| Formula | Space group | Theory | Result | observed |
|---|---|---|---|---|
| rhombohedral Ca3N2 | R-3c | r2SCANh | calculated least direct gap 1.93 eV; density 2.73 g/cm³; energy above competing phases 19 meV/atom | Ca3N2 (cubic, Ia-3): density = 2.63 g/cm³ (X-ray); Ca3N2 (α, anti-bixbyite, Ia-3): band gap = 1.55 eV |
| BiBr | C2/m | HSE06 | calculated least direct gap 0.83 eV | - |
| thenardite-type Cd2O4Si | - | HSE06 | calculated least direct gap 3.32 eV | - |
| rhombohedral NaO2Tl | R-3m | HSE06 | calculated least direct gap 1.95 eV | - |
| chromatite (CaCrO4) | - | r2SCANh | calculated least direct gap 3.48 eV; density 3.19 g/cm³ | density = 3.22 g/cm³ (293 K) |
| orthorhombic ordered Cs0.5Rb0.5LuO2 | Pnma | HSE06 | calculated least direct gap 4.62 eV; density 7.69 g/cm³; energy above competing phases 8 meV/atom | - |
| Zn3Sn3As2P4 | Cm | HSE06 | calculated least direct gap 0.28 eV | - |
| monoclinic At6CeCs2 | C2/m | HSE06 | calculated least direct gap 1.51 eV | - |
| triclinic AuI4Li | P-1 | HSE06 | calculated least direct gap 1.79 eV; density 4.88 g/cm³; energy above competing phases -5 meV/atom | - |
| orthorhombic AlLiS2 | Pmc21 | HSE06 | calculated least direct gap 4.42 eV | - |
| rhombohedral FeHNiO3 | R3m | HSE06 | calculated least direct gap 2.74 eV | - |
| trigonal CaCuGaP2 | P3m1 | HSE06 | calculated least direct gap 0.08 eV | - |
| antifluorite Li2Te | Fm-3m | HSE06 | calculated least direct gap 3.98 eV | - |
| orthorhombic Cu2RbTaTe4 | Ama2 | HSE06 | calculated least direct gap 1.79 eV | - |
| rhombohedral Cl6CsOs | R-3 | HSE06 | calculated least direct gap 2.50 eV; density 3.52 g/cm³ | - |
| tetragonal BaMnO2 | I-42d | HSE06 | calculated least direct gap 3.52 eV | - |
| LaB4N5 | P21 | HSE06 | calculated least direct gap 3.54 eV | - |
| tetragonal Cs2F9Tl3Zn2 | I4/mmm | HSE06 | calculated least direct gap 4.99 eV | - |
| Cu2TiO3 | C2/m | HSE06 | calculated least direct gap 2.30 eV; density 5.31 g/cm³; energy above competing phases 62 meV/atom | - |
| cubic O4SZn | F-43m | HSE06 | calculated least direct gap 6.46 eV; density 2.26 g/cm³; energy above competing phases 61 meV/atom | O4SZn (orthorhombic, Pnma): density = 3.8 g/cm³ (298 K) |
| rhombohedral Br6GePt | R-3 | r2SCAN+rVV10 | calculated least direct gap 1.23 eV | - |
| orthorhombic AlGeHRa | Pmn21 | r2SCANh | calculated least direct gap 1.54 eV; density 5.94 g/cm³ | - |
| CdAsO2Cl | P21 | HSE06+D3 | calculated least direct gap 3.99 eV; density 5.08 g/cm³; energy above competing phases 0 meV/atom | - |
| orthorhombic I2InTl | Amm2 | HSE06 | calculated least direct gap 1.96 eV | - |
| CdGeN2 | Pna21 | HSE06 | calculated least direct gap 2.24 eV | - |
| tetragonal MgMoO6Sr2 | I4/m | HSE06 | calculated least direct gap 3.56 eV | band gap = 2.7 eV (powder, diffuse reflectance) |
| monoclinic Cr3KO8 | C2/m | r2SCAN | calculated least direct gap 1.62 eV | - |
| rhombohedral B2O6PbSn | R-3c | r2SCAN | calculated least direct gap 4.66 eV | - |
| monoclinic Cl2Te18 | C2 | HSE06 | calculated least direct gap 0.91 eV | - |
| Mn2FeCl6 | Pnnm | HSE06+D3 | calculated least direct gap 3.83 eV; density 3.32 g/cm³ | - |
| RbTlS | P63/mmc | HSE06 | calculated least direct gap 2.51 eV | - |
| rhombohedral O6Pb2WZn | R3 | HSE06 | calculated least direct gap 4.09 eV; density 9.51 g/cm³; energy above competing phases 74 meV/atom | - |